Computed values

β-FeSi₂; r²SCAN; formation energy: -0.3 eV/atom [experimental value: formation enthalpy -19.4 kcal/mol (β-lebeauite, 298 K)]
chalcopyrite ZnGeAs₂; r²SCANh; formation energy: -0.2 eV/atom [experimental value: formation enthalpy -0.19 eV/atom]
rock-salt CaSe in Fm-3m; PBE+D3 (remark: without LO-TO splitting); highest zone-center phonon: 186 cm-1 [experimental value: highest zone-centre phonon 168 cm⁻¹ (single crystal, infrared reflection)]
kagome Sn₂Fe₃ in R-3m; RPBE; magnetic moment: 1.3 μB/atom [experimental value: net moment 1.18 μB/atom (roughly, at 5 K)]
zinc-blende AlAs in F-43m; SCAN; volume: 23 Å³/atom [experimental value: volume 22.67 Å³/atom (diffraction)]
L12 Al₃Sc; HSE; formation energy: -0.5 eV/atom [experimental value: formation enthalpy -174 kJ/mol, or -0.451 eV/atom (L12 ordered cubic, 300 K)]
Cu3Au-type Cu₃Pt; GGA-PBEsol; formation energy: -0.1 eV/atom [experimental value: formation enthalpy -43.2 kJ/mol]
spinel CdTm₂S₄, structure relaxed at the r²SCAN level; G₀W₀@PBE (remark: 4f levels left out); calculated band gap: 2.5 eV [experimental value: band gap 2.4 eV (spinel)]
C15 Rh₂Lu in Fd-3m; B3LYP; volume: 18 Å³/atom [experimental value: volume 16.99 Å³/atom (diffraction)]
alpha-Mg; HSE06+D3; elastic constant C33: 86.3 GPa; elastic constant C44: 26.6 GPa; elastic constant C66: 21.6 GPa [experimental value: C33 61.7 GPa (single crystal, 298 K, adiabatic, ultrasonic pulse), C44 16.4 GPa (hcp, single crystal, 300 K), C66 16.9 GPa (hexagonal, single crystal, 298 K)]
CdHgSBr in Cmmm; PBE+D3; formation energy: -0.3 eV/atom
antifluorite Be₂B in Fm-3m; PBE0; isotropic shear modulus: 101 GPa; isotropic Young's modulus: 248 GPa; isotropic Poisson's ratio: 0.228; elastic constant C11: 244 GPa; elastic constant C12: 106 GPa; elastic constant C13: 106 GPa [experimental value: shear modulus 123 GPa (ceramic, ultrasonic velocity)]
monoclinic CrS; HSE; spin moment of Cr: 3.41 μB [experimental value: ordered moment 3.4 μB (for Cr, 77 K)]
Pb₅Ge₃O₁₁ in P3; r²SCAN+D3; isotropic shear modulus: 24.1 GPa; isotropic Young's modulus: 60.1 GPa; isotropic Poisson's ratio: 0.246; elastic constant C11: 69.5 GPa; elastic constant C12: 25.0 GPa; elastic constant C13: 18.3 GPa [experimental value: shear modulus 23.91 GPa (trigonal, single crystal, 298 K, Hill average of single-crystal constants, adiabatic, resonance), Poisson's ratio 0.248 (trigonal, single crystal, 298 K, Hill average of single-crystal constants, adiabatic, resonance), C11 68 GPa (298 K, ultrasonic), C12 25.7 GPa (298 K, ultrasonic), C13 17.9 GPa (298 K, ultrasonic pulse superposition)]
Rh₃Th₇ in P6₃mc; revTPSS; magnetic moment: 0.0 μB/atom
InBiBa₂Se₅ in Cmc2₁, at the r2SCAN+rVV10 geometry; G₀W₀@PBE; calculated band gap: 1.9 eV [experimental value: band gap 1.4 eV]
CrAs in Pnma; PBE0; bulk modulus: 103 GPa
alpha-ThC2 in C2/c; revPBE; lattice constant a: 6.752 Å; lattice constant b: 4.272 Å; lattice constant c: 6.771 Å; cell angle β: 103.40 degrees [experimental value: a = 6.691, b = 4.231, c = 6.744 Å (monoclinic C2/c, powder, on the paper's own axes)]
Sn₂Rh in I4/mcm; MS2; lattice constant a: 6.478 Å; lattice constant c: 5.662 Å [experimental value: a = 6.398, c = 5.643 Å (diffraction)]
B1 MgS; r²SCAN; calculated least direct gap: 4.61 eV
Bi₂Sr₂O₅ in Pnma; MS2; lattice constant a: 14.277 Å; lattice constant b: 6.171 Å; lattice constant c: 7.666 Å [experimental value: a = 14.293, b = 6.172, c = 7.651 Å (XRD, on the paper's own axes)]
pyrite-type PtSb₂; AM05; lattice constant a: 6.453 Å [experimental value: a = 6.43 Å (cubic)]
Sn₂ZnSr₂OS₆ in P-42₁m, structure relaxed at the r²SCAN level; mBJ; calculated band gap: 3.0 eV [experimental value: band gap 3.52 eV]
zincblende CuCl; HSE; TO phonon at Γ: 146 cm⁻¹ [experimental value: zone-centre TO phonon 20.2 meV (zincblende, 4 K)]